DFT results

| Formula | Space group | System | experiment | Method | Result |
|---|---|---|---|---|---|
| CoCr2Se4 | C2/m | - | - | r²SCAN+rVV10 | bulk modulus B 71 GPa |
| Pd2La2O7 | Fd-3m, #227 | - | - | DFT-HSE06 | mean atomic volume 13.0 Å³ per atom |
| BaAg2SiSe4 | I-42m | - | band gap 1.83 eV (tetragonal) | DFT-HSE06 | calculated band gap 1.24 eV |
| sylvanite AuAgTe4 | - | (010) slab | - | DFT-r2SCAN | H2O adsorption energy ΔE_ads in the molecular state from r2SCAN -0.26 eV |
| AlMn8Zr2Hf | Cm, #8 | (100) slab | - | DFT-r2SCAN | E_surf 1.75 J m-2 |
| V2In2O7 | C2/m, #12 | - | - | DFT-r2SCAN | OH* binding free energy ΔG_OH 0.06 eV; OER overpotential 1.92 V; free energy change from *OH to *O 0.63 eV; absolute deviation of the OH* → O* reaction free energy from 1.6 eV 0.97 eV |
| VBa2N3 | Cmce, #64 | - | - | DFT-r2SCAN | ΔEf -1.30 eV atom⁻¹ |
| WTiRbO5F | Ima2, #46 | (211) slab | - | DFT-r2SCAN | E_surf 0.73 J m-2 |
| AlNaSe2 | I4/mcm, #140 | - | - | DFT-HSE06 | calculated minimum vertical gap between the valence and conduction bands 3.62 eV; calculated band-gap energy (incl. SOC) 3.30 eV |
| MgHo2Ge2 | P4/mbm, #127 | (221) slab | - | DFT-r2SCAN | E_surf 1.36 J m-2 |
| Al2SbAs | P-4m2, #115 | - | - | r²SCAN+rVV10 | mean atomic volume 25.8 Å³ per atom |
| CdAg2GeTe3Se | Cm, #8 | - | - | HSE06 with spin-orbit coupling where it matters, averaged at 300 K, over all directions | direction-averaged hole mass from HSE06 0.37 m₀ |
| WBa12Na15As16 | P1, #1 | - | - | r²SCAN+rVV10 | bulk modulus B 31 GPa |
| strontium nitrate | Pa-3, #205 | - | - | DFT-r2SCAN | hole polaron level above the VBM 1.95 eV; self-trapping energy EST of a hole 0.99 eV |
| GaMn6ZrGe5 | P-6m2, #187 | - | - | DFT-r2SCAN | ΔEf -0.27 eV atom⁻¹ |
| chalcopyrite magnesium silicon phosphide | - | - | band gap 2.03 eV (chalcopyrite, 298 K, pseudodirect, E perpendicular to c, photoconductivity) | an optimally tuned hybrid | calculated band gap 2.19 eV |
| Ir3Co | I4/mmm, #139 | (112) slab | - | RPBE | Ead of H using RPBE -0.39 eV; Ead of S using RPBE -1.918 eV; RPBE adsorption energy difference E_ads(H) − E_ads(S) 1.53 eV |
| InSiTe3 | R-3 | - | - | r²SCAN+rVV10 | mean atomic volume 31.4 Å³ per atom |
| Ti2Si2O7 | C2/m | (31-1) surface | - | DFT-r2SCAN | E_surf 1.27 J m-2 |
| zircon-type hafnium silicate | - | - | density 6.97 g/cm³ (hafnon, calculated from X-ray cell, synthetic) | DFT-r2SCAN | ρ 6.95 g cm⁻³; decomposition energy (negative if stable) -40 meV/atom; atomisation energy per atom 7.18 eV atom⁻¹ |
| ScNiB2 | Pnma | (113) surface, no spin | - | DFT-r2SCAN | E_vac − EF 3.94 eV |
| MoTmO4F | P2_1/c, #14 | - | - | DFT-HSE06 | mean atomic volume 13.5 Å³ per atom |
| xenotime yttrium phosphate | I4_1/amd, #141 | - | optical gap 8.55 eV (powder, 7 K, exciton peak in VUV luminescence excitation spectrum) | DFT-HSE06 | calculated minimum vertical gap between the valence and conduction bands 8.04 eV; calculated band-gap energy (incl. SOC) 7.83 eV |
| Bi4Ca3 | Cmcm, #63 | - | - | r²SCAN+rVV10 | ΔEf -0.76 eV atom⁻¹ |